Computed values

Within AM05, a (010)-oriented TiAl surface [No. 51] (thickness t = 17.4 Å) is found to have a vacuum work function of 3.6 eV.
The (100) surface of In2AlNAs2 [I-4m2] (7.9 Å film) was studied in HSEsol, where its computed direct gap Eg,dir equals 0.515 eV.
Y6Zn3Si2Ge [C2/m] was studied in PET-OMat-S (machine-learned potential), where its volume equals 22 Å^3/atom.
Mg-site Li (12-fold site) in Mg8LaZn4 [No. 12] (1/16 substitution) was studied in vdW-DF (remark: doubtful), where its D(E) averaged from about 0.4 eV below to about 0.4 eV above EF equals 0.360 states/eV per atom.
Ca-site In in CaScAuSe3 [No. 11] (1/4 substitution) was studied in DFT (PBEsol), where its energy of substitution equals 3.7 eV.
Within DFT (PBEsol), the (10-10) surface of Sc8Te [P-62m] (7.2 Å film) is found to have a surface energy γ of 1.4 J/m².
Within PET-MAD-S 1.6 (machine-learned potential), Fr3CuAg2Sb2 [No. 12] is found to have a volume of 38 Å^3/atom.
BaAg4Sb2 [P42/mnm] was studied in HISS, where its D(E) averaged from about 0.4 eV below to about 0.4 eV above EF equals 0.145 states/eV per atom.
Within rev-vdW-DF2, V2TaMoS8 [Imm2] is found to have a magnetization M of 0.1 μB per atom.
Within r2SCAN meta-GGA, neutral antisite vanadium on the Sc sublattice in ScV2Ga4 [No. 139] (28-atom simulation cell) is found to have a D(E) averaged from about 0.4 eV below to about 0.4 eV above EF of 0.504 states/eV per atom, a spin polarisation near the Fermi level of 11.20 %, a total spin moment per cell of 0.823 Bohr magnetons and a highest spin moment of any atom of 2.366 Bohr magnetons.
Ag2Al2S2TeSe [No. 1] was studied in PET-OMat-S (machine-learned potential), where its B0 equals 52 GPa.
Hf3TiNi4Ga2Bi2 [No. 5] was studied in SevenNet-l3i5 (machine-learned potential), where its B0 equals 122 GPa.
Within SevenNet-l3i5 (machine-learned potential), In-site Bi in Sc3In2Te6 [No. 12] (1/6 substitution) is found to have an energy of substitution of 0.6 eV.
Within DFT (PBEsol), ZrMo2SiC4 [No. 156] (remark: without LO-TO splitting) is found to have an ω_max(Γ) of 753 1/cm.
A sheet of Sn2S3Te [Pmc21] (1 layer) was studied in HSE06+D3(BJ) (remark: doubtful), where its VBM depth below vacuum equals 6.0 eV.
Within HSE06 hybrid DFT, rock-salt CrN [Fm-3m] (remark: not the ground state) is found to have a D(E) averaged from about 0.4 eV below to about 0.4 eV above EF of 0.043 states/eV per atom, a spin polarisation near the Fermi level of 84.37 % and a highest spin moment of any atom of 2.680 Bohr magnetons. As measured, CrN (Fm-3m) has an ordered moment of 2.4 μB (for Cr, in the orthorhombic phase below the Néel point, by neutron diffraction).
AgBC4N4 [No. 215] was studied in HSE06 hybrid DFT, where its computed largest energy gap near the Fermi level equals 6.118 eV and its computed highest occupied to lowest unoccupied eigenvalue gap equals 6.118 eV.
Within DFT (PBEsol), La substituting for Sr in SrCuO2 [Cmcm] (1 in 8) is found to have a D(E) averaged from about 0.4 eV below to about 0.4 eV above EF of 0.220 states/eV per atom.
Within r2SCAN meta-GGA, a (001)-oriented HoB12 surface [No. 225] (thickness t = 3.7 Å) (remark: doubtful) is found to have a D(E) averaged from about 0.2 eV below to about 0.2 eV above EF of 0.618 states/eV per atom and a spin polarisation near the Fermi level of -50.08 %.
Hf substituting for Ta (site 1 of 2) in Ta3Nb8 [C2/m] (16.7% Hf) was studied in optPBE-vdW, where its D(E) averaged from about 0.4 eV below to about 0.4 eV above EF equals 1.431 states/eV per atom.
Within DFT (PBEsol), MgCd2Hg2S5 [I-4m2] (remark: without LO-TO splitting) is found to have an ω_max(Γ) of 346 1/cm.
Within DFT (PBEsol), Ti2InS [No. 160] is found to have a D(E) averaged from about 0.4 eV below to about 0.4 eV above EF of 0.722 states/eV per atom.
a (100)-oriented AgAl3 surface [No. 129] (thickness t = 8.6 Å) was studied in HSE06 hybrid DFT, where its computed Eg equals 0.0 eV.
A neutral H interstitial defect in Fr2KNiF6 [No. 139] (30-atom simulation cell) was studied in DFT (PBEsol), where its largest displacement magnitude among host-lattice atoms equals 0.407 Å.